DFT results

With LAK, we obtain for the molybdenum palladium sulfide MoPdS4 (P21/c) (lattice parameters set to MoPdSe4 values) an average DOS within approximately ±0.4 eV of the Fermi level of 0.601 states/eV per atom.
In the lab, CH3GeNO (Pnma) shows a = 8.01, b = 6.67, c = 6.97 Å (single crystal, 178 K, single-crystal X-ray diffraction, on the paper's own axes). With HSE06+D3, we obtain for CH3GeNO (Pnma) an a of 7.959 angstrom, a cell length b of 6.775 angstrom, a c-axis lattice parameter of 6.937 angstrom, a density ρ of 2.090 g/cm3, an avg. NN distance rNN of 1.373 angstrom and a smallest first-neighbour distance of germanium of 1.513 angstrom.
Experimentally, Ba2ZnWO6 (Fm-3m) has a volume of 13.37 Å³/atom (diffraction). Calculations on Ba2ZnWO6 (R-3m) with DFT-PBEsol yield an average volume per atom of 13.7 Å³/atom.
Calculations on the silver bismuth telluride AgBiTe (C2/c) with DFT-PBEsol (remark: without LO-TO splitting) yield a highest optical phonon frequency at Γ of 159 cm-1.
Calculations on the aluminum silicide Al6Si5 (R-3c) (under 15 GPa pressure) with DFT-r2SCAN yield an average volume per atom of 16.7 Å³/atom.
With PET-MAD-S 1.6 (machine-learned potential), we obtain for MgAg2SiS2Se2 (C2) a bulk modulus K of 54 GPa.
With SG4, we obtain for the copper mercury aluminum selenide CuHgAlSe3 (Cm) a formation enthalpy of -0.42 eV per atom.
With DFT-r2SCAN, we obtain for Mn3FeGe2F12 (C2) a largest atomic spin magnetic moment of 4.342 μB.
Calculations on Ga2AlN2P (P3m1) (under 10 GPa pressure) with M06-SX yield an average DOS within approximately ±0.2 eV of the Fermi level of 0.041 states/eV per atom.
With DFT-PBEsol, we obtain for the platinum nickel silicide PtNiSi (P4/nmm) a formation enthalpy of -0.71 eV per atom.
With DFT-r2SCAN, we obtain for the bismuth ruthenium titanium oxide Bi2RuTiO6 (C2/m) (under 4 GPa pressure) an a of 5.910 angstrom, a cell length b of 5.403 angstrom, a c-axis lattice parameter of 7.756 angstrom, a density ρ of 8.914 g/cm3, an avg. NN distance rNN of 2.026 angstrom and a smallest first-neighbour distance of oxygen of 1.908 angstrom.
With DFT-HSE06, we obtain for Ba2CoZnO2S2 (P3m1) a largest atomic spin magnetic moment of 2.607 μB and a median energy of optical transitions of 8.155 eV.
Calculations on Ta3VCo2 (Fmm2) with DFT-PBEsol yield a formation enthalpy of -0.20 eV per atom.
Experimentally, Fe3O4 (Fd-3m) has an ordered moment of 4 μB (powder, for Fe, 298 K, A (tetrahedral) site, room temperature uncertain). Calculations on magnetite (Fe3O4) (Fd-3m) with DFT-PBEsol yield an average DOS within approximately ±0.4 eV of the Fermi level of 0.507 states/eV per atom, a near-EF spin polarization of -67.14 % and a largest atomic spin magnetic moment of 3.480 μB.
With PET-OMat-S (machine-learned potential), we obtain for the copper manganese fluoride Cu2MnF6 (C2/m) (remark: without LO-TO splitting) a highest optical phonon frequency at Γ of 434 cm-1.
Calculations on CaGeC2O6 (R-3) with DFT-HSE06 yield a calculated minimum direct band gap of 4.936 eV and a median energy of optical transitions of 9.117 eV.